1. Ag2InGaTe4 in I-4: DFT (r2SCAN) computed VBM–CBM gap 0.66 eV [experiment: AgGa0.5In0.5Te2 (alloy, I-42d): band gap 1.12 eV (film, 295 K, optical absorption edge)]
2. PbSe in P63/mmc: HSE06@PBE computed VBM–CBM gap 1.57 eV [experiment: PbSe (Fm-3m): band gap 0.28 eV (300 K)]
3. Ge4 S1 Se1 Te2 in No. 12: hybrid DFT (HSE06) computed VBM–CBM gap 0.28 eV
4. rutile GeO2 in P42/mnm, +1% biaxial strain in the (001) plane: DFT (PBE) computed VBM–CBM gap 1.14 eV [experiment: unstrained GeO2 (rutile, P42/mnm): band gap 4.6 eV]
5. Ga-II in No. 220: DFT (PBE) computed VBM–CBM gap 0.00 eV [experiment: Ga (phase not stated): band gap 0 eV (a metal, no gap)]
6. AuPb4 in Ccce, on the lattice of AuSn4: PBEsol+D3(BJ) computed VBM–CBM gap 0.00 eV
7. Mg1 Sc4 Se8 Zn1 in No. 216, -3% isotropic strain within the (001) plane: PBE0 computed VBM–CBM gap 2.05 eV
8. H1 Na1 O1 in No. 160: GW (G0W0@PBE) computed VBM–CBM gap 6.32 eV
9. 21R-SiC: DFT (PBEsol) computed VBM–CBM gap 1.75 eV [experiment: band gap 2.86 eV (21R, 4.2 K, indirect, exciton gap (exciton binding energy not added))]
10. Chevrel-phase LiMo6Se8, -1.5% isotropic strain within the (0001) plane: DFT (PBEsol) computed VBM–CBM gap 0.00 eV [experiment: unstrained LiMo6Se8 (R-3): band gap 0 eV (a metal, no gap)]
11. Na4IrO4 in I4/m, at 15 GPa: PW91 computed VBM–CBM gap 0.00 eV
12. Hg1 Sb2 Sn1 Te5 in No. 156: hybrid DFT (HSE06) computed VBM–CBM gap 0.00 eV